Calculated properties

Q: What does PET-MAD-S 1.6 (machine-learned potential) give for SnSiGe2 [P3m1] (+2% biaxial strain in the (0001) plane)?
A: The average volume per atom is 25.9 Å³/atom.

Task: estimate the PBE+U result for Ba2LuVO6 [Fm-3m].
Answer: average volume per atom 14.0 Å³/atom

Q: What does DFT-PBE give for Cl2 Li1 Na1 [P4/mmm] ((001)-plane biaxial strain: -1.5%)?
A: The average volume per atom is 19.9 Å³/atom.

Q: What does PET-OMat-S (machine-learned potential) give for N4 Ti7 Zr1 [Cm]?
A: The average volume per atom is 12.9 Å³/atom.

Task: estimate the DFT-PBE result for L12 Ag3In (P = 10 GPa).
Answer: average volume per atom 17.3 Å³/atom
In experiments on Ag3In (Pm-3m) at ambient pressure, the volume is 17.79 Å³/atom (diffraction).

Task: estimate the DFT-PBE result for Sc2TlBi3 [P-6m2].
Answer: average volume per atom 31.1 Å³/atom

Task: estimate the PET-MAD-S 1.6 (machine-learned potential) result for AuInSTe [R3m] (at 3 GPa).
Answer: average volume per atom 26.5 Å³/atom

Task: estimate the DFT-PBE result for C1 Cd8 Co4 [Fd-3m].
Answer: average volume per atom 16.9 Å³/atom